Computed values

## Cr6IrRh in Pm-3, +2% biaxial strain in the (001) plane
r2SCAN results
D(E) averaged from about 0.2 eV below to about 0.2 eV above E_F: 1.485 states/eV per atom
mean in-plane stress (negative in compression): 9.337 GPa

## CuAl3As2S2 in P-4m2, on the lattice of CuAl3As2Se2
PET-OMat-S (machine-learned potential) results
elastic tensor component C44: 43.64 GPa
Poisson's ratio from the Hill-averaged bulk and shear moduli: 0.203
speed of sound (longitudinal, polycrystalline): 5.396 km/s
isotropic aggregate V_S: 3.292 km/s
Debye temperature (elastic): 381.5 K

## KAg3ZrSe2S2 in Cmm2, +1% biaxial strain in the (001) plane
r2SCAN results
atomic volume: 28 Å3/atom

## SrZrSb in I4/mmm
HSE06 results
D(E) averaged from about 0.2 eV below to about 0.2 eV above E_F: 0.593 states/eV per atom

## Ba2PtFeZn6 in Fm-3m, at 8 GPa
r2SCAN results
D(E) averaged from about 0.2 eV below to about 0.2 eV above E_F: 0.445 states/eV per atom

## Cu4PbGeS4Se2 in Cm
BEEF-vdW results
D(E) averaged from about 0.4 eV below to about 0.4 eV above E_F: 0.343 states/eV per atom

## epsilon-Ti2N in P42/mnm, +1.2% biaxial strain in the (100) plane
PET-OMAD-S (machine-learned potential) results
atomic volume: 12 Å3/atom
measured: unstrained Ti2N (P42/mnm): volume = 12.37 Å³/atom (diffraction)

## RhC6N6H3 in P-31m, -2.4% biaxial strain in the (0001) plane
HSE06 results
m_e*: 2.05 m_e

## 2H-tungsten diselenide, +3.38% shear strain between [1-100] and [11-20]
rev-vdW-DF2 results
optical absorption threshold at 10 per micron: 1.814 eV
reflectance R at λ = 589 nm: 44.33 %
real part of the complex refractive index at 589 nm: 4.796
k at 589 nm: 0.929
real part of the complex refractive index at 193 nm: 1.638
k at 193 nm: 2.348
measured: unstrained WSe2 (P63/mmc): refractive index = 4.5

## MnInF6 in R-3m
optB88-vdW results
remark: doubtful: it includes the strain energy of another functional's geometry
ΔH_f: -2.3 eV per atom

## trirutile copper(II) tantalate, -1.5% uniaxial strain along [110]
r2SCAN results
atomic volume: 11 Å3/atom

## C5H3I2N in Fmm2, at 3 GPa
AK13 results
m_e*: 1.04 m_e

## Zr6RuRh in I4/mmm, -3.6% biaxial strain in the (001) plane, other dimensions held
r2SCAN results
mean nearest-neighbour distance: 2.846 Å
shortest Zr–neighbor distance in the first coordination shell: 2.779 Å
longest Zr bond length in the first coordination shell: 3.731 Å

## Mg2HfAl in P4/mmm
MACE-MPA-0 (machine-learned potential) results
G_H: 48.73 GPa
Young's modulus E in the Hill approximation: 117.7 GPa
elastic tensor component C11: 105.5 GPa
elastic tensor component C12: 55.47 GPa
elastic tensor component C13: 44.42 GPa
elastic tensor component C33: 105.4 GPa

## D019 V3Sn in P63/mmc, -1.5% biaxial strain in the (0001) plane
PET-MAD-S 1.6 (machine-learned potential) results
atomic volume: 15 Å3/atom
measured: unstrained V3Sn (P63/mmc): volume = 15.99 Å³/atom (diffraction)

## ZrCoCu4 in F-43m
EAM (force field) results
speed of sound (longitudinal, polycrystalline): 4.988 km/s
isotropic aggregate V_S: 2.520 km/s
Debye temperature (elastic): 359.9 K

## AgSeO3 in C2/m
LDA results
remark: without LO-TO splitting
highest optical phonon frequency at Γ: 711 cm⁻¹

## K3AgH4 in Imm2
r2SCAN results
calculated energy band gap: 2.6 eV

## CaPdAgSn2 in C2
SevenNet-l3i5 (machine-learned potential) results
frequency of the highest optical mode at Γ in the computed cell: 174.4 cm⁻¹
relative energy vs. I-4m2 ordering: -32.49 meV per atom

## W5Si3 in I4/mcm, at 6 GPa
r²SCAN+SOC results
D(E) averaged from about 0.4 eV below to about 0.4 eV above E_F: 0.519 states/eV per atom

## C10H15N3O8 in P1
LDA results
m_e*: 4.07 m_e

## Ca6AlSnO2 in Fm-3m, +3% biaxial strain in the (001) plane
SCAN results
D(E) averaged from about 0.2 eV below to about 0.2 eV above E_F: 0.384 states/eV per atom

## β-lead monoxide, +1.6% uniaxial strain along [001]
HSE06+D3 results
length of lattice vector a: 6.029 Å
lattice constant b: 5.600 Å
unit-cell parameter c: 4.778 Å
density ρ: 9.192 g/cc
mean nearest-neighbour distance: 2.216 Å
shortest Pb–neighbor distance in the first coordination shell: 2.216 Å
measured: PbO (Pbcm): a = 5.891, b = 5.489, c = 4.775 Å (diffraction, on the paper's own axes); unstrained PbO (β, orthorhombic (massicot), Pbcm): density = 9.6 g/cm³

## zinc diarsenide in Pa-3
PBEsol+D3(BJ) results
D(E) averaged from about 0.4 eV below to about 0.4 eV above E_F: 0.523 states/eV per atom

## SnI3 in R-3
evGW0@r²SCAN results
calculated energy band gap: 3.9 eV

## Ba2Ca2ZnCu in Pm, on the lattice of Ba2Ca2ZnCd
PBEsol results
D(E) averaged from about 0.2 eV below to about 0.2 eV above E_F: 1.077 states/eV per atom

## Co4CuAl5 in R-3m
PBEsol results
atomic volume: 12 Å3/atom

## C18H8N4O2 in C2/m, at 2 GPa
r²SCAN+D3(BJ) results
length of lattice vector a: 10.08 Å
lattice constant b: 15.73 Å
unit-cell parameter c: 3.535 Å
density ρ: 1.852 g/cc
mean nearest-neighbour distance: 1.200 Å
shortest H–neighbor distance in the first coordination shell: 1.081 Å
measured: C18H8N4O2 (C2/m): a = 10.591, b = 16.035, c = 3.802 Å (296 K, X-ray diffraction, on the paper's own axes)

## Ru3CuGa4 in R-3m, at 8 GPa
AM05 results
calculated energy band gap: 0.0 eV

## barium calcium tungstate in C2/m
HSE06 results
calculated direct band gap: 4.399 eV
measured: Ba2CaWO6 (I4/m): band gap = 3.6 eV (powder, diffuse reflectance)

## BTO in Amm2
r2SCAN results
calculated direct band gap: 3.096 eV
measured: BaTiO3 (P4mm): smallest direct gap = 3.05 eV (298 K, optical absorption)

## ε-titanium monoxide, +1.5% biaxial strain in the (0001) plane, other dimensions held
PBEsol results
remark: doubtful: the average over energy may be far from the value at the Fermi level itself, and can even change the other way
D(E) averaged from about 0.2 eV below to about 0.2 eV above E_F: 0.156 states/eV per atom